Calculated properties

Within r²SCAN, a (211)-oriented bcc elemental iron surface is found to have a work function φ of 4.03 eV. In the lab, Fe (Im-3m) shows a work function of 4.63 eV (photoelectric threshold).
a (321)-oriented intermetallic Ta3Pd surface (Pm-3n) was studied in r²SCAN, where its work function φ equals 4.04 eV.
A Mg interstitial in keatite silicon dioxide was studied in r²SCAN, where its effective volume of one added magnesium atom equals 48.9 Å³ and its M_tot(host cell + one Mg atom) − M_tot(host cell) equals 0.00 Bohr magnetons.
Within r2SCAN+rVV10, WAs2 (tungsten diarsenide) (C2/m) (nonmagnetic calculation) is found to have a mass per unit volume of 10.96 g cm⁻³, an E_coh of 4.93 eV per atom and a D(E_F) of 0.337 per eV per atom.
Within r²SCAN, a (11-20) slab of titanium tin antimonide (Ti4SnSb) (P-6m2) (remark: on (11−20), next to Ti) is found to have a r2SCAN dissociative adsorption energy of H2O (adjacent fragments) of -1.84 eV.
Within r²SCAN, the (130) surface of BaYCuS3 (Cmcm) is found to have an IP of 4.01 eV.
Within r²SCAN, Cr3Si-type Mo3Sn is found to have a computed VBM–CBM gap of 0.00 eV.
silver magnesium indium sulfide (AgMg2InS4) (Cm) was studied in HSE06, where its computed minimum vertical gap between the valence and conduction bands equals 1.75 eV.
Within r2SCAN+rVV10, Ga2GeO5 (P-1) is found to have a modulus of rigidity of 87 GPa and an elastic modulus of 221 GPa.
A (101) slab of silver zinc gallium telluride (AgZnGaTe3) (C222_1) was studied in r2SCAN+rVV10, where its E_surf equals 0.41 J/m2.
Within r²SCAN, intermetallic Ba2Au3Zn (Pmm2) is found to have a modulus of rigidity of 16 GPa and an elastic modulus of 42 GPa.
intermetallic TaNbV (Fmm2) was studied in r²SCAN, where its volume equals 16.8 Å³/atom.
Within r2SCAN+rVV10, Cd4Se3Te (Pmm2) is found to have a mass per unit volume of 5.66 g cm⁻³, a formation energy with respect to competing phases of 8 meV/atom and an E_coh of 2.66 eV per atom.
Sb4Sc5Te (I4/m) was studied in r2SCAN+rVV10, where its volume equals 25.1 Å³/atom.
Within r2SCAN+rVV10, rubidium sodium sulfide (RbNaS) (P4/nmm) is found to have a net magnetic moment μ of 0.00 μB per atom.
Within r²SCAN, a (001)-oriented stannite CZGS surface (I-42m) is found to have an E_surf of 0.49 J/m2.
Within r²SCAN, a (111) slab of titanium molybdenum germanide (Ti2MoGe6) (C222) is found to have an E_surf of 1.47 J/m2.
AgMg2InTe4 (I-42m) was studied in the study of doping limits (r2SCAN+rVV10, against HSE06's band edges), where its depth of the n-type pinning level below the bottom of the conduction band equals 0.52 eV and its p-type dopability limit above the valence band edge equals 0.66 eV.
Within r²SCAN, molybdenum nickel boride (MoNiB2) (Pnma) is found to have a volume of 9.2 Å³/atom.
ZrNb2C3 (Immm) was studied in r²SCAN, where its surface formation energy of the most favourable termination of the easiest face at the C-rich extreme equals 1.59 J/m2 and its Φ (lowest-energy face, lowest-energy termination, C-rich limit) equals 3.40 eV.
Within r²SCAN, lanthanum chromium molybdenum oxide (La36CrMo5O72) (P-1) is found to have a volume of 15.9 Å³/atom.
calcium iron oxide (CaFeO2) (P-42_1m) was studied in r2SCAN+U, where its volume equals 12.8 Å³/atom. In the lab, CaFeO2 (P4/mmm) shows a volume of 12.69 Å³/atom (diffraction).
Within r²SCAN, strontium indium nitride (SrInN) (P4/nmm) is found to have a mass per unit volume of 5.75 g cm⁻³, a formation energy with respect to competing phases of 32 meV/atom, an E_coh of 3.60 eV per atom and a D(E_F) of 0.16 per eV per atom.
A neutral S monovacancy in copper niobium sulfide (CuNbS2) (P6_3mc) (S-rich conditions) was studied in r²SCAN, where its E_f equals 2.87 eV.
Within r²SCAN, SbTe3Y4 (Cmmm) is found to have a K_0 of 64 GPa.
Within r²SCAN, a (110)-oriented intermetallic SrCu4Au8 surface (I4/mmm) is found to have an E_surf of 1.06 J/m2.
Within r²SCAN, a (010) slab of YSF (yttrium sulfide fluoride) (Cmcm) is found to have an IP of 5.86 eV.
A (110) slab of lithium zinc aluminum selenide (LiZn2AlSe4) (I-42m) was studied in r2SCAN+rVV10 (remark: from the mean of two faces 0.6 eV apart; about 0.6 eV less on a face of like energy), where its VBM depth below vacuum (semi-local functional) equals 6.27 eV and its depth of the conduction band minimum below the vacuum level in semilocal DFT equals 3.66 eV.
Within r²SCAN, intermetallic Au5In (R32) is found to have a net magnetic moment μ of 0.00 μB per atom.
MgO (magnesia) (Fm-3m) was studied in HSE06+D3, where its computed minimum vertical gap between the valence and conduction bands equals 6.96 eV and its mass per unit volume equals 3.74 g cm⁻³. In experiments on it, the band gap is 7.7 eV (approximate) and the density is 3.58 g/cm³ (magnesia).
benitoite-type BaO9Si4 was studied in a fit to the RPA's screening (on r2SCAN's bands), where its screening parameter μ equals 1.42 Å⁻¹.
Within PBEsol, rock-salt lanthanum monosulphide (Fm-3m) is found to have a K_0 of 90 GPa. In experiments on it, the bulk modulus is 83 GPa (fcc).